crystal  space group  system  functional  remark  result  experimental value
triclinic NaBH3  P-1  (010)-oriented surface, d_slab = 12.7 Å  TM  doubtful: it includes the strain energy of another functional's geometry  surface energy 0.30 J/m2  -
Ca2NH  R-3m  (11-20) surface, 14.1 Å film  HSE06  -  ionization energy 3.32 eV  -
roterbärite (CuPdBiSe3)  -  -  r2SCAN  -  lattice constant a 5.117 Å; lattice constant b 8.052 Å; lattice constant c 13.46 Å; density 7.377 g/cm³; mean distance to the nearest neighbour 2.461 Å; shortest distance between two atoms 2.374 Å  a = 5.005, b = 7.992, c = 13.597 Å (diffraction, on the paper's own axes)
Te4As3PS2  Cm  -  LDA  -  energy of mixing from Te2As2S and Te2P2S in the R-3m structure 5.069 meV/atom  -